Simulation summary

Task: estimate the GFN1-xTB (tight binding) result for graphite (carbon) in P6_3/mmc (-1.6% equibiaxial strain in (0001)).
Answer: lowest optical phonon frequency at Γ (imaginary shown as negative) 20.90 cm⁻¹

Q: What does PET-OMat-S (machine-learned potential) give for Pt3NiSi4 in Pm (+1% biaxial strain in the (010) plane)?
A: The strain energy is 1.626 meV per atom and the average in-plane normal stress (+ tensile, − compressive) is 1.765 GPa.

Q: What does r2SCAN+D3(BJ)-ATM give for rocksalt indium monoselenide in Fm-3m?
A: The cell volume per atom is 24.8 A^3/atom.

Q: What does PBE+D3(BJ) give for monoclinic Mg3Zn5O8 in Pm (+2% uniaxial deformation along [001])?
A: The theoretical bandgap is 1.60 eV.

Q: What does DFT-PBEsol give for zincblende copper(I) bromide?
A: The theoretical min. direct gap is 0.307 eV.
In experiments on it, the band gap is 2.94 eV (298 K).

Task: estimate the DFT-PBEsol result for tetragonal Pb2MgSn2Te5 in P4mm.
Answer: cell volume per atom 30.5 A^3/atom

Task: estimate the DFT-PBE result for Hf2CoNi3Si4 in C222.
Answer: lattice parameter a 5.293 Å, b 9.695 Å, cell length c 5.294 Å, D_calc 8.609 g/cm3, average nearest-neighbour interatomic distance 2.381 Å and shortest Ni–neighbor distance in the first coordination shell 2.260 Å

Q: What does DFT-r2SCAN give for tetragonal TiTaRuAl in P4mm?
A: The E_f is -0.36 eV per atom.

Task: estimate the PET-OMat-S+D3(BJ) (machine-learned potential) result for In2PAs in Pmn21.
Answer: bulk elastic modulus 59 GPa

Task: estimate the DFT-r2SCAN result for In2GaNAs2 in P3m1.
Answer: DOS near EF (about ±0.2 eV) 0.095 states/eV per atom

Task: estimate the MACE-MPA-0 (machine-learned potential) result for orthorhombic Pb3ZrHf2O9 in Cmm2.
Answer: cell volume per atom 14.8 A^3/atom

Task: estimate the MACE-MPA-0 (machine-learned potential) result for trigonal Hf2Nb in P-3m1 (at 2 GPa).
Answer: cell volume per atom 20.8 A^3/atom

Task: estimate the DFT-PBE result for tetragonal Hf4MnAs in P4/mcc.
Answer: largest on-site spin moment 0.000 μ_B

Q: What does WC give for monoclinic Hf2TiMoSi4 in Pm (biaxially strained by +2% in the (001) plane, cell otherwise fixed)?
A: The theoretical bandgap is 0.00 eV.

Task: estimate the DFT (LDA) result for trigonal Ge3Si in P3m1 (-1.5% equibiaxial strain in (0001)).
Answer: lowest optical phonon frequency at Γ (imaginary shown as negative) 53.34 cm⁻¹

Q: What does DFT-PBEsol give for cubic Fe3Sn in Fm-3m?
A: The elastic stiffness coefficient c12 is 163.7 GPa, the elastic stiffness coefficient c44 is 111.5 GPa, the largest on-site spin moment is 2.555 μ_B, the orientationally averaged unscreened plasma frequency is 5.164 eV, the ρ × λ (directional average) is 8.274 10⁻¹⁶ Ω m² and the Voigt-Reuss-Hill Poisson ratio ν_VRH is 0.368.
As measured, Fe3Sn (P63/mmc) has an ordered moment of 2.2 μB (for Fe, saturation magnetisation).

Task: estimate the PBE+D3(BJ) result for monoclinic Sn4S5Se3 in Pm (Pm-type order, 46% pairs of dissimilar atoms).
Answer: cell volume per atom 23.8 A^3/atom

Q: What does DFT-PBEsol give for Cr2Te3 in R-3 (-1% biaxial strain in the (11-20) plane)?
A: The lattice strain perpendicular to the (11-20) planes is 0.727 %.

Task: estimate the PET-OMAD-S+D3(BJ) (machine-learned potential) result for orthorhombic Cd3Se2Te in Cmc2_1 (ε = -3.6% along [100], all other strain components zero).
Answer: strain energy 8.514 meV per atom and uniaxial stress (+ tensile, − compressive) -2.635 GPa

Q: What does PET-OMAD-S (machine-learned potential) give for rhombohedral CdZn7Te8 in R3m?
A: The lowest optical phonon frequency at Γ (imaginary shown as negative) is 19.55 cm⁻¹.

Task: estimate the DFT-PBE result for orthorhombic Sn3SiO8 in Pmmm.
Answer: directionally averaged hole effective mass (harmonic mean) 1.859 m_0

Task: estimate the DFT-PBEsol result for Ni3AgIn2 in I4mm.
Answer: D_calc 9.175 g/cm3, average nearest-neighbour interatomic distance 2.539 Å, lattice parameter a 3.864 Å, cell length c 12.45 Å and ⟨dNN⟩ (Ag site, 9-fold coordination) 2.675 Å

Task: estimate the DFT-PBE result for orthorhombic BaCaTi2O6 in Amm2 (+2% equibiaxial strain in (001)).
Answer: lattice parameter a 8.000 Å, b 5.746 Å, cell length c 5.647 Å, D_calc 4.723 g/cm3, average nearest-neighbour interatomic distance 2.031 Å and shortest Ba–neighbor distance in the first coordination shell 2.743 Å

Q: What does DFT-PBE give for a sheet of NbO2 (-0.5% biaxial strain in its plane)?
A: The DOS near EF (about ±0.2 eV) is 0.780 states/eV per atom, the strain energy is 1.407 meV per atom and the mean in-plane 2D stress (positive = tensile) is -1.420 N/m.